Calculated properties

compound & space group & method & bulk modulus B [GPa] & measured \\
\hline
brannerite-type ZnV2O6 & C2/m & r2SCAN & 60 & bulk modulus 129 GPa (monoclinic ambient phase, 300 K, high-pressure synchrotron powder XRD) \\